Zr4Nb5 in P-3m1 | DFT (PBEsol) | cell volume per atom 19.3 Å³ per atom
VTi2Si3C6 in P3m1, +2% uniaxial strain parallel to [11-20] | r²SCAN+rVV10 | cell volume per atom 11.5 Å³ per atom
Mg4Pd2GaAl in P-62m | PET-MAD-S 1.6 (machine-learned potential) | cell volume per atom 17.8 Å³ per atom
GeSb2Se2Te2 in R-3m, at 2 GPa | DFT (r2SCAN) | cell volume per atom 25.9 Å³ per atom
Bi3O4Cl in P4/mmm | hybrid DFT (HSE06) | cell volume per atom 17.5 Å³ per atom; vs measured: Bi3O4Cl (C2/c): volume 18.66 Å³/atom (293 K, diffraction)
HgMg2S2Te in P3m1, -0.5% uniaxial strain parallel to [0001] | hybrid DFT (HSE06) | cell volume per atom 26.8 Å³ per atom
Sn2Zn3Te2O3 in P1 | DFT (r2SCAN) | cell volume per atom 21.0 Å³ per atom
dizirconium silicide in I4/mcm, +1.2% uniaxial strain parallel to [110] | CHGNet 0.3.0 (machine-learned potential) | cell volume per atom 19.7 Å³ per atom; vs measured: unstrained Zr2Si (I4/mcm): volume 19.39 Å³/atom (diffraction)
FeC4O4 in Ibam, -2% uniaxial strain along [100] | r²SCAN+rVV10 | cell volume per atom 13.4 Å³ per atom
lead dioxide in I41/amd | SevenNet-l3i5 (machine-learned potential) | cell volume per atom 16.8 Å³ per atom; vs measured: PbO2 (P42/mnm): volume 13.87 Å³/atom (diffraction)
Pr2O2Se in P-3m1 | DFT (r2SCAN) | cell volume per atom 19.5 Å³ per atom; vs measured: volume 19.57 Å³/atom (diffraction)
rock-salt GaTe in Fm-3m | optB88-vdW | cell volume per atom 26.1 Å³ per atom; vs measured: GaTe (C2/m): volume 29.94 Å³/atom (diffraction)
Mn2Zn2N in P4/mmm | DFT (LDA) | cell volume per atom 11.7 Å³ per atom
TaNb3As4Se4 in C2, at 5 GPa | DFT (PBEsol) | cell volume per atom 17.7 Å³ per atom
ZrICl in P1, ordered, space group P1 | HSE06+D3 | cell volume per atom 28.4 Å³ per atom
L12 PdCu3, +2% uniaxial strain parallel to [001] | EAM (force field) | cell volume per atom 12.7 Å³ per atom; vs measured: unstrained PdCu3 (Pm-3m): volume 12.56 Å³/atom (diffraction)
C16H2Br2F10N4 in P-1 | r²SCAN+D3(BJ) | cell volume per atom 12.2 Å³ per atom; vs measured: volume 12.45 Å³/atom (100 K, diffraction)
Fe6ZnSi in P-6m2 | PET-OMat-S (machine-learned potential) | cell volume per atom 11.7 Å³ per atom
Y3Tl in Pm-3m, ε_biax = -0.75% in the (111) plane | OFR2 | cell volume per atom 27.5 Å³ per atom
beta-beryllium oxide, ε_biax = +3% in the (100) plane | PET-MAD-S 1.6+D3(BJ) (machine-learned potential) | cell volume per atom 7.3 Å³ per atom; vs measured: unstrained BeO (P42/mnm): volume 6.97 Å³/atom (diffraction)
zinc-blende niobium nitride, at 1.5 GPa | DFT (PBEsol) | cell volume per atom 13.1 Å³ per atom; vs measured: NbN (Fm-3m) at ambient pressure: volume 10.50 Å³/atom (diffraction)
NiCo5Ge3 in P63/mcm | DFT (r2SCAN) (remark: doubtful) | cell volume per atom 11.4 Å³ per atom
IrCu11 in P-62m, ε_biax = -1.5% in the (11-20) plane | DFT (PBEsol) | cell volume per atom 11.5 Å³ per atom
Hf2In2C in R-3m | DFT (r2SCAN) | cell volume per atom 19.4 Å³ per atom
Ag3Pt3NiSn in Amm2 | SevenNet-l3i5 (machine-learned potential) | cell volume per atom 16.7 Å³ per atom
CdPb3Se4 in I-42m | optB88-vdW | cell volume per atom 38.2 Å³ per atom
GaBr2I in C2/m | HSE06+D3 | cell volume per atom 31.6 Å³ per atom
Mn2Ni3Au3 in Pmmm | DFT (PBEsol) | cell volume per atom 13.5 Å³ per atom
Cr3PtAu4 in P2/m, +1.2% uniaxial strain parallel to [100] | DFT (r2SCAN) | cell volume per atom 16.3 Å³ per atom
Y8C2BiAs3 in Amm2 | r²SCAN+SOC | cell volume per atom 24.1 Å³ per atom
ordered Si0.5Sn0.5 in P4122 | MS2 | cell volume per atom 26.7 Å³ per atom
4H-Ag in P63/mmc, -2% uniaxial strain along [0001] | EAM (force field) | cell volume per atom 17.0 Å³ per atom; vs measured: unstrained Ag (P63/mmc): volume 18.04 Å³/atom (diffraction)